{"compound": "monoclinic AsGa6P3Sb2", "space_group": "C2", "method": "DFT (PBE)", "longitudinal sound speed in the polycrystalline material [km s⁻¹]": 4.888, "v_t (polycrystal) [km s⁻¹]": 2.890, "Debye temperature from elastic constants [K]": 329.9}
{"compound": "monoclinic Al3As3GaInP2", "space_group": "Cm", "method": "MACE-MPA-0 (machine-learned potential)", "longitudinal sound speed in the polycrystalline material [km s⁻¹]": 5.649, "v_t (polycrystal) [km s⁻¹]": 2.989, "Debye temperature from elastic constants [K]": 347.8}
{"compound": "rocksalt hafnium monocarbide", "experiment": "Debye temperature = 461 K (NaCl type, 298 K, diffraction, X-ray Debye-Waller factors)", "method": "PET-MAD-S 1.6 (machine-learned potential)", "longitudinal sound speed in the polycrystalline material [km s⁻¹]": 5.998, "v_t (polycrystal) [km s⁻¹]": 3.735, "Debye temperature from elastic constants [K]": 528.0}
{"compound": "cubic F5H3Sr4", "space_group": "P-43m", "method": "r2SCAN meta-GGA", "longitudinal sound speed in the polycrystalline material [km s⁻¹]": 5.233, "v_t (polycrystal) [km s⁻¹]": 2.955, "Debye temperature from elastic constants [K]": 385.6}
{"compound": "tetragonal Ni2Pd", "space_group": "I4/mmm", "method": "DFT (PBE)", "longitudinal sound speed in the polycrystalline material [km s⁻¹]": 5.281, "v_t (polycrystal) [km s⁻¹]": 2.688, "Debye temperature from elastic constants [K]": 386.6}
{"compound": "tetragonal HfO8Si2Th", "space_group": "I-4m2", "method": "DFT-LDA", "longitudinal sound speed in the polycrystalline material [km s⁻¹]": 6.714, "v_t (polycrystal) [km s⁻¹]": 3.378, "Debye temperature from elastic constants [K]": 495.9}
{"compound": "monoclinic Al2GaInSb4", "space_group": "Cm", "method": "DFT (PBEsol)", "longitudinal sound speed in the polycrystalline material [km s⁻¹]": 4.173, "v_t (polycrystal) [km s⁻¹]": 2.330, "Debye temperature from elastic constants [K]": 247.6}
{"compound": "zinc-blende SiGe", "space_group": "F-43m", "method": "DFT-LDA", "longitudinal sound speed in the polycrystalline material [km s⁻¹]": 6.444, "v_t (polycrystal) [km s⁻¹]": 3.910, "Debye temperature from elastic constants [K]": 469.4}
{"compound": "rocksalt gallium(III) arsenide", "experiment": "GaAs (F-43m): longitudinal speed of sound = 5.15 km/s (acoustic velocity for backward Brillouin scattering), transverse speed of sound = 3.35 km/s (300 K); GaAs (cubic, F-43m): Debye temperature = 344 K", "method": "GFN1-xTB (tight binding)", "longitudinal sound speed in the polycrystalline material [km s⁻¹]": 4.115, "v_t (polycrystal) [km s⁻¹]": 2.040, "Debye temperature from elastic constants [K]": 252.8}
{"compound": "cubic perovskite CaF3Rb", "experiment": "longitudinal speed of sound = 5.028 km/s (perovskite, 298 K, Hill average of measured single-crystal constants, ultrasonic pulse), transverse speed of sound = 2.821 km/s (cubic perovskite, 298 K, isotropic Hill average of measured single-crystal elastic constants, ultrasonic pulse), Debye temperature = 358.7 K (perovskite, 298 K, from elastic constants, Hill average of measured single-crystal constants, ultrasonic pulse)", "method": "PET-MAD-S 1.6+D3(BJ) (machine-learned potential)", "longitudinal sound speed in the polycrystalline material [km s⁻¹]": 5.138, "v_t (polycrystal) [km s⁻¹]": 2.805, "Debye temperature from elastic constants [K]": 359.5}
{"compound": "InGa2Al3As3P3", "space_group": "P1", "method": "PET-OMAD-S (machine-learned potential)", "longitudinal sound speed in the polycrystalline material [km s⁻¹]": 5.417, "v_t (polycrystal) [km s⁻¹]": 2.992, "Debye temperature from elastic constants [K]": 352.4}
{"compound": "monoclinic Al3GaIn2P6", "space_group": "Cm", "method": "PET-OMat-S (machine-learned potential)", "longitudinal sound speed in the polycrystalline material [km s⁻¹]": 6.007, "v_t (polycrystal) [km s⁻¹]": 3.388, "Debye temperature from elastic constants [K]": 397.1}
{"compound": "InGa2Al3Sb6", "space_group": "C2", "method": "PET-OMat-S+D3(BJ) (machine-learned potential)", "longitudinal sound speed in the polycrystalline material [km s⁻¹]": 4.176, "v_t (polycrystal) [km s⁻¹]": 2.313, "Debye temperature from elastic constants [K]": 247.1}
{"compound": "orthorhombic Al3AsInP2Sb", "space_group": "Pmm2", "method": "PET-OMat-S (machine-learned potential)", "longitudinal sound speed in the polycrystalline material [km s⁻¹]": 5.356, "v_t (polycrystal) [km s⁻¹]": 3.012, "Debye temperature from elastic constants [K]": 341.2}
{"compound": "elemental silicon (Si)", "experiment": "longitudinal speed of sound = 9 km/s (anisotropic), transverse speed of sound = 5420 m/s (average value), Debye temperature = 649 K (0 K, from elastic constants)", "method": "Tersoff (force field)", "longitudinal sound speed in the polycrystalline material [km s⁻¹]": 8.462, "v_t (polycrystal) [km s⁻¹]": 4.712, "Debye temperature from elastic constants [K]": 575.1}
{"compound": "trigonal BiO6SbSr", "space_group": "P312", "method": "r2SCAN+rVV10", "longitudinal sound speed in the polycrystalline material [km s⁻¹]": 4.950, "v_t (polycrystal) [km s⁻¹]": 2.654, "Debye temperature from elastic constants [K]": 357.3}
{"compound": "cubic BaSnO3", "space_group": "Pm-3m", "experiment": "longitudinal speed of sound = 6.37 km/s (at 95% of full density, at room temperature, by ultrasonic pulse-echo, on a polycrystal), transverse speed of sound = 3333 m/s (cubic perovskite), Debye temperature = 522 K (cubic, ceramic, from elastic constants, about 95% dense, ultrasonic pulse-echo)", "method": "DFT (PBEsol)", "longitudinal sound speed in the polycrystalline material [km s⁻¹]": 6.244, "v_t (polycrystal) [km s⁻¹]": 3.676, "Debye temperature from elastic constants [K]": 501.9}
{"compound": "cubic Ag3Br4Cu", "space_group": "P-43m", "method": "DFT (PBE)", "longitudinal sound speed in the polycrystalline material [km s⁻¹]": 2.786, "v_t (polycrystal) [km s⁻¹]": 1.076, "Debye temperature from elastic constants [K]": 117.9}
{"compound": "zincblende mercuric sulfide", "experiment": "HgS (cinnabar, P3121): longitudinal speed of sound = 2.4 km/s, transverse speed of sound = 1.27 km/s; HgS (phase not stated): Debye temperature = 152 K (calorimetric, extrapolated to 0 K)", "method": "Stillinger-Weber (force field)", "longitudinal sound speed in the polycrystalline material [km s⁻¹]": 3.622, "v_t (polycrystal) [km s⁻¹]": 1.775, "Debye temperature from elastic constants [K]": 202.6}
{"compound": "Y2ZnS4", "space_group": "Fd-3m", "method": "DFT (PBEsol)", "longitudinal sound speed in the polycrystalline material [km s⁻¹]": 5.407, "v_t (polycrystal) [km s⁻¹]": 2.781, "Debye temperature from elastic constants [K]": 326.6}
{"compound": "monoclinic AsGa3NP", "space_group": "P2_1", "method": "PET-OMat-S (machine-learned potential)", "longitudinal sound speed in the polycrystalline material [km s⁻¹]": 5.667, "v_t (polycrystal) [km s⁻¹]": 3.314, "Debye temperature from elastic constants [K]": 417.3}
{"compound": "orthorhombic Al2As7B2In4Sb", "space_group": "Amm2", "method": "MACE-MPA-0 (machine-learned potential)", "longitudinal sound speed in the polycrystalline material [km s⁻¹]": 4.246, "v_t (polycrystal) [km s⁻¹]": 2.116, "Debye temperature from elastic constants [K]": 243.3}
{"compound": "monoclinic Al3Ga2InP6", "space_group": "Cm", "method": "GFN1-xTB (tight binding)", "longitudinal sound speed in the polycrystalline material [km s⁻¹]": 6.056, "v_t (polycrystal) [km s⁻¹]": 3.330, "Debye temperature from elastic constants [K]": 392.0}
{"compound": "Al4As3P", "space_group": "P-43m", "method": "PET-MAD-S 1.6 (machine-learned potential)", "longitudinal sound speed in the polycrystalline material [km s⁻¹]": 6.099, "v_t (polycrystal) [km s⁻¹]": 3.510, "Debye temperature from elastic constants [K]": 412.2}